{"compound": "ordered Rb0.8K0.2H", "space_group": "R-3m", "method": "BEEF-vdW", "volume [Å³/atom]": 27.7}
{"compound": "In-Pd-Ni compound In2PdNi", "space_group": "P4/mmm", "method": "DFT-HSE06", "volume [Å³/atom]": 16.4}
{"compound": "CoAsTe", "space_group": "Pmn21", "method": "r2SCAN-L", "volume [Å³/atom]": 18.7}
{"compound": "As4SiS8", "space_group": "F-43m", "system": "P = 1 GPa", "method": "DFT-r2SCAN", "volume [Å³/atom]": 21.8}
{"compound": "L-Mg2NF", "system": "P = 5 GPa", "method": "vdW-DF-C09", "volume [Å³/atom]": 10.6, "experimental value": "Mg2NF (I41/amd) at ambient pressure: volume 11.00 Å³/atom (diffraction)"}
{"compound": "CaPb3", "space_group": "Pm-3m", "method": "DFT-PBEsol", "volume [Å³/atom]": 28.8, "experimental value": "volume 29.25 Å³/atom (diffraction)"}
{"compound": "sulfur trioxide (SO3)", "space_group": "P21/c", "method": "HSE06+D3(BJ)", "volume [Å³/atom]": 13.3, "experimental value": "volume 13.78 Å³/atom (diffraction)"}
{"compound": "RbHS", "space_group": "R3m", "method": "DFT-r2SCAN", "volume [Å³/atom]": 26.5}
{"compound": "tungsten mononitride (WN)", "space_group": "Pm-3m", "system": "(001) plane strained biaxially by +1%", "method": "OFR2", "volume [Å³/atom]": 11.7, "experimental value": "unstrained WN (P-6m2): volume 10.23 Å³/atom (diffraction)"}
{"compound": "yttrium bismuth oxide Y6BiO12", "space_group": "R-3", "system": "-2.4% uniaxial strain parallel to [0001]", "method": "DFT-HSE06", "volume [Å³/atom]": 13.7}
{"compound": "lithium tantalum niobium oxide Li2TaNbO6", "space_group": "R3", "method": "DFT (LDA)", "volume [Å³/atom]": 10.2}
{"compound": "chromium zirconium arsenide CrZrAs2", "space_group": "P-3m1", "method": "r2SCAN+rVV10", "volume [Å³/atom]": 18.6}